Q: What does SCAN+rVV10 give for Fe substituting for In (site 2 of 2) in Y9In3N2 in P-3m1 (1 in 6)?
A: The largest local magnetic moment (spin contribution) is 3.053 μ_B.

Task: estimate the hybrid DFT (HSE06) result for VAgBaTe₃ in P2₁/m.
Answer: largest local magnetic moment (spin contribution) 2.206 μ_B

Task: estimate the rVV10 result for a sheet of MnTeMoO₆ in P2₁2₁2 (2L) (remark: not the ground state).
Answer: largest local magnetic moment (spin contribution) 4.229 μ_B

Task: estimate the LDA+U result for GeCu2O4 in C2/c.
Answer: largest local magnetic moment (spin contribution) 0.642 μ_B
Experiment gives GeCu2O4 (I41/amd) an ordered moment of 0.89 μB (for Cu, 2 K, neutron powder diffraction).

Q: What does hybrid DFT (HSE06) give for InTiY₂N in P4/mmm?
A: The largest local magnetic moment (spin contribution) is 1.015 μ_B.

Q: What does r2SCAN+D3(BJ) give for In₁₅VSe₁₆ in P3m1?
A: The largest local magnetic moment (spin contribution) is 1.966 μ_B.

Task: estimate the DFT (PBEsol) result for a N-on-O substitution in UCs₂O₂Cl₄ in C2/m (dopant: N, 25%) (remark: doubtful: differences from other cells or methods may come from unequal k-meshes, smearings or other settings).
Answer: largest local magnetic moment (spin contribution) 0.317 μ_B

Q: What does DFT (r2SCAN) give for MnK₆Te₄ in P6₃mc?
A: The largest local magnetic moment (spin contribution) is 4.520 μ_B.

Q: What does HISS give for GdCrO3 in Pnma (remark: not the ground state)?
A: The largest local magnetic moment (spin contribution) is 6.928 μ_B.

Q: What does hybrid DFT (HSE06) give for Rh₂SrO₆(11-20) surface in P-31m (d_slab = 10.4 Å) (remark: doubtful: the cells may be in different spin or electronic states, so their differences needn't come from the stated change)?
A: The largest local magnetic moment (spin contribution) is 0.713 μ_B.

Task: estimate the HISS result for Sn₂MoO₆(001) surface in P4₂/mnm (d_slab = 19.4 Å).
Answer: largest local magnetic moment (spin contribution) 1.305 μ_B

Q: What does OFR2 give for AlCr in Pnma (remark: doubtful)?
A: The largest local magnetic moment (spin contribution) is 0.001 μ_B.